Calculated properties

| Compound | System | Theory | Calculated energy gap [eV] | experiment |
|---|---|---|---|---|
| rock-salt lead(II) telluride | uniaxial ε_[001] = +2.4%, ε⊥ = 0 | DFT (r2SCAN) | 1.11 | unstrained PbTe (rock salt, Fm-3m): band gap 0.19 eV (4 K, earlier experiment) |